{"compound": "triclinic SnPbGe₂Si₈", "space_group": "P1", "system": "under biaxial strain of -1.2% in the (010) plane", "method": "MN15", "computed direct band gap [eV]": 2.145}
{"compound": "tetragonal Ga₃B₄P₇", "space_group": "I-4m2", "system": "under biaxial strain of -2% in the (100) plane", "method": "HISS", "computed direct band gap [eV]": 1.033, "strain energy [meV/atom]": 12.81, "mean in-plane normal stress in the tension-positive convention [GPa]": -7.100}
{"compound": "KTaO3", "space_group": "Pm-3m", "system": "+2.4% uniaxial strain along [001]", "lab value": "unstrained KTaO3 (Pm-3m): smallest direct gap = 4.15 eV (295 K, spectroscopic ellipsometry)", "method": "PBEsol0", "computed direct band gap [eV]": 4.795}
{"compound": "tetragonal CsNaCdSe₂", "space_group": "I-4m2", "system": "in the CsNaCdS₂ lattice", "method": "DFT-PBEsol", "computed direct band gap [eV]": 1.342}
{"compound": "rhombohedral Pb₃CdSe₃Te", "space_group": "R3m", "method": "HSEsol", "computed direct band gap [eV]": 0.936, "direction-averaged hole mass mh (harmonic mean) [m_e]": 0.276}
{"compound": "rhombohedral BaNiF₆", "space_group": "R-3", "method": "DFT-HSE06", "computed direct band gap [eV]": 4.295}
{"compound": "ilmenite-type ZnGeO₃", "system": "under biaxial strain of +1.2% in the (0001) plane", "method": "DFT-r2SCAN", "computed direct band gap [eV]": 3.188}
{"compound": "trigonal ZrSn₂S₄Se₂", "space_group": "P3m1", "system": "under an applied pressure of 4 GPa", "method": "HSE06+D3(BJ)", "computed direct band gap [eV]": 1.648}
{"compound": "tetragonal BeCu₂GeS₄", "space_group": "I-42m", "system": "in the BeCu₂SiS₄ lattice", "method": "MGGAC", "computed direct band gap [eV]": 1.213}
{"compound": "monoclinic AlB₃N₄", "space_group": "Cm", "system": "ε_[100] = -0.8%, uniaxial", "method": "RS-DDH", "computed direct band gap [eV]": 4.809}
{"compound": "LiAgGa2S4", "space_group": "I-42m", "system": "+2.4% biaxial strain in the (001) plane", "method": "evGW0@r²SCAN", "computed direct band gap [eV]": 2.833}
{"compound": "monoclinic Sn₂PtS₄Se₂", "space_group": "C2/m", "method": "r²SCAN+D3(BJ)", "computed direct band gap [eV]": 1.363}
{"compound": "tetragonal Sr₂SeH₂", "space_group": "I4/mmm", "method": "AM05", "computed direct band gap [eV]": 2.258}
{"compound": "rhombohedral LuInSe₂", "space_group": "R3m", "system": "+1% biaxial (0001) strain at constant perpendicular cell length", "method": "DFT-PBEsol", "computed direct band gap [eV]": 1.379}
{"compound": "AlP", "space_group": "P42/mnm", "system": "-1.5% uniaxial strain along [001]", "lab value": "unstrained AlP (F-43m): smallest direct gap = 3.62 eV", "method": "HSEsol", "computed direct band gap [eV]": 2.756}
{"compound": "Na2CdSTe", "space_group": "P3m1", "system": "+2.25% shear strain between [1-100] and [0001]", "method": "DFT-HSE06", "computed direct band gap [eV]": 2.171, "strain energy [meV/atom]": 0.545, "shear stress [GPa]": 0.294}
{"compound": "monoclinic Li₂TeIBr₅", "space_group": "Cm", "method": "r²SCAN+D3(BJ)", "computed direct band gap [eV]": 2.241}
{"compound": "orthorhombic Mg₂GeO₄", "space_group": "Imma", "system": "under an applied pressure of 8 GPa", "lab value": "Mg2GeO4 (spinel, Fd-3m): optical gap = 5.1 eV (film, spectroscopic ellipsometry)", "method": "HLE16", "computed direct band gap [eV]": 4.090}
{"compound": "monoclinic Na₂YBiO₄", "space_group": "P2/m", "system": "under an applied pressure of 2.5 GPa", "method": "HSE12", "computed direct band gap [eV]": 3.776}
{"compound": "rhombohedral Ba₂NCl", "space_group": "R-3m", "method": "WC", "computed direct band gap [eV]": 0.896}
{"compound": "tetragonal BaCu₂O₂", "space_group": "I4₁/amd", "system": "shear strain of +6.75% between the [001] and [100] directions", "method": "DFT-HSE06", "computed direct band gap [eV]": 2.526}
{"compound": "monoclinic Ca₃WO₆", "space_group": "P2₁/c", "system": "under biaxial strain of +1.2% in the (100) plane", "method": "DFT-PBEsol", "computed direct band gap [eV]": 3.398}
{"compound": "monoclinic AuAsS₂", "space_group": "Pm", "system": "in the AuPS₂ lattice", "method": "PBE0", "computed direct band gap [eV]": 2.020}
{"compound": "CuAu-ordered CuAlSe₂", "space_group": "P-4m2", "system": "ε_[110] = -1.6%, uniaxial", "lab value": "unstrained CuAlSe2 (chalcopyrite, I-42d): band gap = 2.7 eV (direct)", "method": "HSE06+D3", "remark": "doubtful: the cell may not be fully relaxed", "computed direct band gap [eV]": 2.157, "strain energy [meV/atom]": 0.749, "longitudinal stress in uniaxial tension (+) or compression (−) [GPa]": -0.972}
{"compound": "orthorhombic SrSc₂O₄", "space_group": "Ama2", "system": "under biaxial strain of +0.5% in the (010) plane", "method": "HISS", "computed direct band gap [eV]": 5.823}
{"compound": "CaSnN2O8", "space_group": "C2/m", "method": "DFT-HSE06", "computed direct band gap [eV]": 4.722}
{"compound": "trigonal LaCu₂InO₄", "space_group": "P-3m1", "system": "under biaxial strain of +1.5% in the (0001) plane", "method": "r²SCAN+rVV10", "computed direct band gap [eV]": 0.881}
{"compound": "monoclinic NbOFBr₂", "space_group": "C2", "method": "HSE06+D3(BJ)", "computed direct band gap [eV]": 3.420, "direction-averaged hole mass mh (harmonic mean) [m_e]": 1.469, "Voigt–Reuss–Hill shear modulus [GPa]": 10.18, "Young's modulus (Voigt–Reuss–Hill average) [GPa]": 25.50, "polycrystalline Poisson's ratio ν (Hill average)": 0.252}
{"compound": "trigonal Pb₃Zr₂TiO₉", "space_group": "P3m1", "method": "DFT-r2SCAN", "computed direct band gap [eV]": 3.297}
{"compound": "rhombohedral ordered Si₀.₅Ge₀.₂₅Sn₀.₂₅", "space_group": "R3m", "system": "+2.4% biaxial (0001) strain at constant perpendicular cell length", "method": "DFT-HSE06", "computed direct band gap [eV]": 0.312}
{"compound": "cubic Sr₆ZrSe₈", "space_group": "Fm-3m", "method": "DSH", "computed direct band gap [eV]": 3.545}
{"compound": "tetragonal Al₂Se₂Te", "space_group": "I4₁md", "system": "-4.5% [100] uniaxial strain, lateral dimensions fixed", "method": "DFT-PBEsol", "computed direct band gap [eV]": 2.081}